Calculated properties

CuGaO2 in Cmmm, started as Cmmm (form 1) / LDA (remark: doubtful) / mean density of states in a window of roughly ±0.2 eV centred on EF: 0.265 states/eV per atom
monoclinic GeSn2N4 in Pm / PET-OMat-S (machine-learned potential) (remark: without LO-TO splitting) / ω_max(Γ): 798 1/cm
trigonal AgRbI2 in P-3m1, at 4 GPa / WC (remark: without LO-TO splitting) / ω_max(Γ): 128 1/cm
trigonal Al3PAsSb in P3m1 / BLYP / average volume per atom: 25.7 Å3/atom
monoclinic TaNb2VO8 in P2/m / PBE / formation enthalpy: -2.54 eV atom⁻¹
TaNb3Se8 in P2/m, +1.5% biaxial strain in the (100) plane / PBEsol / average volume per atom: 21.7 Å3/atom
orthorhombic WNb3O8 in Cmmm, -1% biaxial strain in the (010) plane / LDA / mean density of states in a window of roughly ±0.4 eV centred on EF: 0.449 states/eV per atom
hexagonal AlSb in P63/mmc / PBEsol / average volume per atom: 28.0 Å3/atom; vs expt.: AlSb (F-43m): volume = 28.86 Å³/atom (diffraction)
delafossite CuYO2 in R-3m / PBEsol / a-axis length: 3.512 Å / c-axis lattice parameter: 16.93 Å / D_calc: 5.081 g/cm3 / average nearest-neighbor distance ⟨dNN⟩: 1.922 Å / shortest center-to-vertex distance in the Cu coordination polyhedron: 1.806 Å / maximum distance from Cu to its first-shell neighbors: 1.806 Å; vs expt.: a = 3.53, c = 17.13 Å (3-layer polytype, powder)
rhombohedral Al2PAs in R3m / PBE / formation enthalpy: -0.55 eV atom⁻¹
NaHSO4 in P21/c, +2.4% shear strain between [100] and [010] / r2SCAN / average nearest-neighbor distance ⟨dNN⟩: 1.449 Å / shortest center-to-vertex distance in the H coordination polyhedron: 1.003 Å / maximum distance from H to its first-shell neighbors: 1.004 Å
monoclinic In2SeS in Pm, Pm order with 56% unlike pairs / r2SCAN+rVV10 (remark: doubtful: it includes the strain energy of another functional's geometry) / total energy with respect to the Pm configuration with 50% unlike-atom pairs: -0.824 meV per atom
BaTiO3 in C2221, +1.6% biaxial strain in the (001) plane / PBEsol / average volume per atom: 13.4 Å3/atom; vs expt.: unstrained BaTiO3 (R3m): volume = 12.84 Å³/atom (diffraction)
tetragonal MgBe3O4 in I-42m, -0.5% biaxial strain in the (100) plane / r2SCAN / elastic strain energy: 0.365 meV per atom / average in-plane stress (tensile positive): -1.468 GPa
tetragonal Sn2PtLu in P4/mmm / PBEsol / computed bandgap: 0.00 eV
Pb3SeO6 in Cmcm / r2SCAN (remark: doubtful) / direction-averaged hole mass mh (harmonic mean): 3.989 m_0